## PbBi2Te2Se2 (Pnma)
HSE06+D3 results
V/N: 28.9 Å^3/atom

## trigonal BSO4F (P3)
r2SCAN meta-GGA results
V/N: 12.4 Å^3/atom

## triclinic Cs2KBa2W2O8(AsO4) (P-1)
r2SCAN0 results
V/N: 21.1 Å^3/atom

## Ta2WRe (Cmmm)
r2SCAN meta-GGA results
V/N: 16.4 Å^3/atom

## rhombohedral GeSe (R3m)
r2SCAN+rVV10 results
V/N: 22.9 Å^3/atom
measured: GeSe (Pnma): volume 22.57 Å³/atom (diffraction)

## monoclinic RbY2BiAl2Ti2O12 (Cm)
r2SCAN meta-GGA results
V/N: 11.3 Å^3/atom

## monoclinic Ca2PdSi (P21/m)
r2SCAN meta-GGA results
V/N: 24.7 Å^3/atom

## rhombohedral Ba3Cu26O16 (R32)
r2SCAN+U results
V/N: 15.0 Å^3/atom

## triclinic Ba3WO6 (P-1)
r2SCAN+U results
V/N: 16.6 Å^3/atom

## orthorhombic Sc5Pt2Au3Sn3Sb2 (Imm2)
HSE06 hybrid DFT results
V/N: 22.0 Å^3/atom

## C40 CrSi2 (P6222)
r2SCAN meta-GGA results
V/N: 11.6 Å^3/atom
measured: volume 12.02 Å³/atom (diffraction)

## monoclinic Ca2ZnAs2 (Pm)
r2SCAN+rVV10 results
V/N: 22.9 Å^3/atom

## rhombohedral RbSc2NbO6 (R-3)
PBE0 results
V/N: 17.2 Å^3/atom

## hexagonal NaH (P63/mmc)
r2SCAN meta-GGA results
V/N: 13.9 Å^3/atom
measured: NaH (Fm-3m): volume 14.53 Å³/atom (diffraction)

## tetragonal Ca3YCu4O8 (I4/mmm)
r2SCAN meta-GGA results
V/N: 11.7 Å^3/atom

## monoclinic ZnNi2SeO6 (Cm)
r2SCAN+U results
V/N: 11.0 Å^3/atom

## rhombohedral Al4GeSiAs4 (R3m)
HSE06 hybrid DFT results
V/N: 22.7 Å^3/atom

## monoclinic ordered In0.2Al0.8As (P21)
r2SCAN+rVV10 results
V/N: 23.7 Å^3/atom

## orthorhombic Hf3Co3SnSb2 (Imm2)
r2SCAN meta-GGA results
V/N: 18.4 Å^3/atom

## monoclinic Ge5P6 (C2/m)
HSE06 hybrid DFT results
V/N: 25.5 Å^3/atom

## monoclinic Hf3ZrO (Cm)
r2SCAN meta-GGA results
V/N: 18.6 Å^3/atom

## cubic Cu3Ge5P6 (I-43m)
r2SCAN meta-GGA results
V/N: 17.8 Å^3/atom

## triclinic Li5Ti8O16 (P1)
r2SCAN meta-GGA results
V/N: 9.6 Å^3/atom

## orthorhombic Cr4Al3B4 (Immm)
r2SCAN meta-GGA results
V/N: 9.8 Å^3/atom

## rhombohedral Cs8AuIn8Ga3 (R-3c)
r2SCAN meta-GGA results
V/N: 42.6 Å^3/atom

## orthorhombic Cs3Fe4Co2As6 (Immm)
r2SCAN meta-GGA results
V/N: 23.8 Å^3/atom

## rhombohedral LaY3Ge3 (R3c)
HSEsol results
V/N: 25.2 Å^3/atom

## tetragonal OsSi2 (P4/mmm)
r2SCAN+rVV10 results
V/N: 14.5 Å^3/atom

## cubic SrPtPH (P213)
r2SCAN+rVV10 results
V/N: 16.9 Å^3/atom

## triclinic PbC2NH8I2Br (P1)
optB86b-vdW results
V/N: 16.5 Å^3/atom

## hexagonal Ba3Pt3Al2 (P-62m)
vdW-DF3-opt2 results
V/N: 28.4 Å^3/atom

## tetragonal Y4ZrRuRhN (I4mm)
r2SCAN meta-GGA results
V/N: 20.6 Å^3/atom